Q: What does r²SCAN give for Ge3 H3 O6 Sc1 (R3m) (at 1.5 GPa)?
A: The harmonic mean of the directional hole effective masses is 3.485 m₀.

Task: estimate the rMS-RPBEl result for HfSn2NbS8 (C2/m).
Answer: V/N 24.3 Å³ per atom

Q: What does TPSS give for K2 Nb1 O6 Ta1 (Cm)?
A: The calculated band gap is 2.33 eV.
In experiments on KTa0.5Nb0.5O3 (alloy), the band gap is 3.6 eV.

Task: estimate the vdW-DF-cx result for La4 O1 Pb2 (I4/mmm) (-3.6% uniaxial strain along [100], other dimensions held).
Answer: average DOS within approximately ±0.2 eV of the Fermi level 1.158 states/eV per atom

Q: What does HSE06@PBE give for CsYCl2Br2 (R3m)?
A: The calculated Eg (direct) is 5.631 eV.

Q: What does DFT-LDA give for C6H4INO (P21) (remark: doubtful: it includes the strain energy of another functional's geometry)?
A: The heat of formation is 0.03 eV per atom.

Q: What does OFR2 give for Ir7 Ni1 (Fm-3m)?
A: The average DOS within approximately ±0.2 eV of the Fermi level is 0.989 states/eV per atom, the spin polarisation near the Fermi level is -0.71 % and the highest spin magnetic moment among all atomic sites is 0.968 μB.

Task: estimate the GGA-PBEsol result for beta-Lu2Si2O7.
Answer: modulus of rigidity (Hill average) 65.49 GPa, Young's modulus E in the Hill approximation 172.1 GPa, Hill-averaged Poisson ratio 0.314, polycrystalline longitudinal sound velocity 6.223 km s⁻¹ and isotropic aggregate VS 3.243 km s⁻¹
When it is measured, the Young's modulus is 198 GPa (beta (type C), ceramic, 300 K, nanoindentation).

Q: What does SG4 give for Cu1 Ge1 S3 Y1 (P21/m)?
A: The heat of formation is -0.98 eV per atom.

Q: What does SCAN+rVV10 give for C4 Hf1 Nb1 Ta1 W1 (Cm)?
A: The average DOS within approximately ±0.2 eV of the Fermi level is 0.297 states/eV per atom.

Task: estimate the HSE result for As2 Ca1 O8 Ti1 (C2/m).
Answer: calculated Eg (direct) 3.855 eV and median optical excitation energy 10.61 eV

Q: What does SevenNet-l3i5 (machine-learned potential) give for F5 K2 Na1 O1 Ti1 (I4mm)?
A: The V/N is 15.3 Å³ per atom.

Q: What does r²SCAN give for Ir7 Pt1 (Fmm2) (-1.5% uniaxial strain along [001])?
A: The average DOS within approximately ±0.2 eV of the Fermi level is 1.209 states/eV per atom, the strain energy is 5.128 meV atom⁻¹ and the uniaxial stress σ (positive in tension) is -7.692 GPa.

Task: estimate the r²SCAN-L result for Nb1 Pt2 S6 (C2/m).
Answer: average DOS within approximately ±0.2 eV of the Fermi level 0.610 states/eV per atom

Q: What does r²SCAN give for Ge2 Hg1 S2 Te1 (P-3m1)?
A: The V/N is 22.3 Å³ per atom.

Task: estimate the GGA-PBEsol result for Ge3Si3C4 (Imm2).
Answer: V/N 12.8 Å³ per atom

Task: estimate the GGA-PBEsol result for In1 Te4 Zr2 (P2/m).
Answer: lowest zone-center optical phonon frequency (negative if imaginary) 43.42 cm-1

Task: estimate the HSE result for Sc6TeO12 (R-3) (at 12 GPa).
Answer: ΔV/V0 -5.760 %

Task: estimate the TASK result for Ba1 I1 O6 Rh1 (P312) (at 15 GPa) (remark: doubtful).
Answer: harmonic mean of the directional hole effective masses 4.143 m₀

Task: estimate the GGA-PBEsol result for ordered Ta1.5Nb0.5Mo (I4/mmm) (+1% biaxial strain in the (001) plane, other dimensions held).
Answer: average DOS within approximately ±0.4 eV of the Fermi level 1.004 states/eV per atom, strain energy 4.788 meV atom⁻¹ and average in-plane stress (tensile positive) 4.793 GPa

Task: estimate the HSE06+D3(BJ) result for At1 Cl2 I1 (P-1).
Answer: V/N 33.7 Å³ per atom

Task: estimate the MACE-MPA-0 (machine-learned potential) result for Mg1 Pt1 Ru1 Ta1 (F-43m) (remark: without LO-TO splitting).
Answer: highest Γ-point phonon frequency 310 cm-1

Q: What does BEEF-vdW give for Fe2 Rh5 Si1 (Pbam)?
A: The V/N is 13.7 Å³ per atom.

Q: What does r²SCAN+rVV10 give for Li1 Rh1 Sb1 Y1 (F-43m)?
A: The harmonic mean of the directional hole effective masses is 0.269 m₀.

Task: estimate the PBEsol+DMFT result for C4 Mn3 (Immm) (on the lattice of Mn3B4).
Answer: largest screened d-shell local moment in the paramagnetic phase 1.856 μB and maximum instantaneous local moment of a d shell 2.564 μB

Q: What does MACE-MPA-0 (machine-learned potential) give for Ag1 Na1 O4 P1 Tl1 (I-4)?
A: The V/N is 15.6 Å³ per atom.

Q: What does GGA-PBEsol give for Cu1 Ga2 V1 (P4/mmm)?
A: The average DOS within approximately ±0.2 eV of the Fermi level is 0.353 states/eV per atom, the average Fermi velocity is 4.166 10⁵ m/s, the modulus of rigidity (Hill average) is 81.11 GPa, the Young's modulus E in the Hill approximation is 206.4 GPa, the elastic modulus C11 is 242.8 GPa and the elastic modulus C12 is 99.70 GPa.

Task: estimate the r²SCAN result for La3 Mg1 O1 (Pm-3m).
Answer: average DOS within approximately ±0.2 eV of the Fermi level 0.723 states/eV per atom

Task: estimate the GGA-PBEsol result for In1 N8 Sc6 Y1 (C2/m) (+2% biaxial strain in the (001) plane).
Answer: harmonic mean of the directional hole effective masses 0.382 m₀, strain energy 11.42 meV atom⁻¹ and average in-plane stress (tensile positive) 7.658 GPa

Q: What does GGA-PBEsol give for Co2 Mo3 Ni1 (P-6m2)?
A: The lowest zone-center optical phonon frequency (negative if imaginary) is 74.53 cm-1.

Q: What does r²SCAN-L give for CS2 (P42/mnm)?
A: The average electron effective mass is 1.81 m₀.

Task: estimate the mBEEF result for C1 Ga2 Lu4 (I4/mmm).
Answer: calculated band gap 0.00 eV